DFT results

Bi3LiO4Cl2 [Amm2, No. 38] / HSE06 / calculated band gap: 3.59 eV
NaZnUN3 [P21/m] / HSE06 / calculated band gap: 2.28 eV
LiCmW2O8 [P-1] / r2SCAN / calculated band gap: 3.19 eV
SrScP2O8 [C2/m, No. 12] / r2SCAN / calculated band gap: 0.79 eV
TbFe6Ga6 [Immm] / r2SCAN (remark: 4f levels left out) / calculated band gap: 0.00 eV
PuU2Na3S6 [C2/m, No. 12] / HSE06 / calculated band gap: 0.42 eV
C7H17EuO11 [P-1, No. 2] / HSE06 / calculated band gap: 3.17 eV
ordered Sr0.5Ca0.5GeN2 [I-4, No. 82] / r2SCAN / calculated band gap: 3.20 eV
CuBaP [P-6m2, No. 187] / HSE06 / calculated band gap: 0.58 eV
Mg5BaAs4 [P-3m1, No. 164] / r2SCAN / calculated band gap: 1.16 eV
CrMgF6 [P312, No. 149] / HSE06 / calculated band gap: 3.14 eV
Sn2Na3Cl7 [Cmc2_1, No. 36] / r²SCAN+rVV10 / calculated band gap: 2.94 eV
Hg2GeSe4 [I-4] / HSE06 / calculated band gap: 1.24 eV [measured: optical gap 1.17 eV (at an unstated temperature, by diffuse reflectance)]
EuCaNa2F8 [I-4m2, No. 119] / HSE06 / calculated band gap: 0.57 eV
CoY2Si [Amm2, No. 38] / r2SCAN / calculated band gap: 0.00 eV
NpLiCsS3 [Cmcm, No. 63] / HSE06 / calculated band gap: 2.63 eV
VP3O9 [P2_12_12_1, No. 19] / HSE06 / calculated band gap: 3.48 eV
NpCrIn2O8 [Cmmm, No. 65] / HSE06 / calculated band gap: 2.41 eV
V8MgO20 [Pm, No. 6] / HSE06 / calculated band gap: 0.98 eV
NbCuLi2S4 [Pmn2_1, No. 31] / HSE06 / calculated band gap: 2.45 eV
Mn5AgBr12 [C2/m, No. 12] / HSE06 / calculated band gap: 0.75 eV
Ca8PtAu2 [C2/m] / r2SCAN / calculated band gap: 0.00 eV
Na4LaY3Te8 [R-3m] / r²SCAN+rVV10 / calculated band gap: 1.56 eV
Co3O4 [Fd-3m] / HSE06 / calculated band gap: 3.39 eV
RuNa2H2F8 [C2/m, No. 12] / r2SCAN / calculated band gap: 0.73 eV
Pt2Pd3Fe3 [Cmmm, No. 65] / HSE06 / calculated band gap: 0.00 eV
PuSr2CsCl8 [Pmmm, No. 47] / r²SCAN+rVV10 / calculated band gap: 0.94 eV
C8H21Cl2NOPdS2 [P-1, No. 2] / HSE06 / calculated band gap: 3.97 eV
KSi2O5H [C2/m, No. 12] / r2SCAN / calculated band gap: 5.50 eV
Ca2H2Te [I4/mmm, No. 139] / HSE06 / calculated band gap: 1.85 eV
PuErK2Te4 [P2/m, No. 10] / HSE06 (remark: 4f levels left out) / calculated band gap: 1.91 eV
Ba8ZrTi7O24 [I4mm] / HSE06 / calculated band gap: 3.34 eV